DFT results

DFT-PBE predicts that the (001) surface of B1 MgTe (t_film = 11.9 Å) has a surface energy σ of 0.21 J/m^2. PBE+D3(BJ) gives Ga2SeS in No. 156 an atomic volume of 22.9 Å^3/atom. DFT-PBEsol gives SiGe in P3m1 an a-axis length of 3.923 angstrom and a c-axis length of 12.86 angstrom. MACE-MPA-0 (machine-learned potential) gives a neutral vacant In site (VIn) (site 2 of 3) in GaIn3P4 in No. 160 (vs. pure elements, 32 atoms/cell) a defect formation energy of 2.81 eV. DFT-PBE predicts that the (11-20) surface of CaFI in No. 194 (t_film = 11.0 Å) has an ionization energy of 5.84 eV. MACE-MPA-0 (machine-learned potential) gives InN in No. 216 a K0 of 112 GPa. As measured, InN (wurtzite, P63mc) has a bulk modulus of 140 GPa (X-ray). DFT-PBE predicts that the (10-10) surface of WAs in No. 186 (t_film = 5.2 Å) has a work function of 4.73 eV. DFT-r2SCAN gives L10 AgAu in P4/mmm a D(E) averaged from about 0.4 eV below to about 0.4 eV above EF of 0.265 states/eV per atom, a Drude ħω_p (rms average over x, y and z) of 8.731 eV, a ħω_p,ab of 8.952 eV, an ωp ∥ c of 8.271 eV, an orientationally averaged ρλ figure of merit of 9.124 10⁻¹⁶ Ω m² and a product of resistivity and electron mean free path in the ab plane of 8.587 10⁻¹⁶ Ω m². Experimentally, Au0.5Ag0.5 (alloy, Fm-3m) has a plasma energy of 9.02 eV (film, Drude term of a Drude plus two-critical-point model). LAK gives the (001) surface of galena (PbS) in No. 225 (t_film = 14.7 Å) a calculated energy band gap of 1.30 eV. In the lab, bulk PbS (Fm-3m) shows a band gap of 0.41 eV (direct). DFT (LDA) gives the (010) surface of Al2GaInSb4 in No. 8 (t_film = 8.8 Å) (remark: doubtful: it includes the strain energy of another functional's geometry) a surface energy σ of 0.62 J/m^2. HSE03 gives the (110) surface of CoSbO4 in No. 74 (t_film = 6.3 Å) a calculated Eg (direct) of 2.771 eV. MACE-MPA-0 (machine-learned potential) predicts that the (11-20) surface of NiFe in R-3m (7.5 Å film) has a surface energy σ of 2.49 J/m^2. PBE+D3 gives the (100) surface of AlIn4P2As3 in No. 119 (t_film = 8.4 Å) an electron affinity (EA) of 3.90 eV. DFT-PBE gives the (001) surface of Hg2P3Cl in No. 15 (t_film = 11.2 Å) an electron affinity (EA) of 4.74 eV. DFT-PBEsol gives LiNbO3-type TaLiO3 a K0 of 128 GPa. In experiments on it, the bulk modulus is 124.6 GPa (single crystal, 298 K, constant E, Reuss value from measured single-crystal elastic constants). PET-MAD-S 1.6 (machine-learned potential) predicts that a neutral vacant Sn site (VSn) (site 2 of 6) in Sn2CuAu in No. 156 (vs. pure elements, 36 atoms/cell) has a defect formation energy of 0.97 eV.